C6H4Cl2N2Ni (Pnma): theory against experiment

### Volume
| source | value | notes |
|---|---|---|
| r2SCAN+rVV10 | 12.73 Å³/atom | calculated |
| measured | 13.18 Å³/atom | 298 K, diffraction |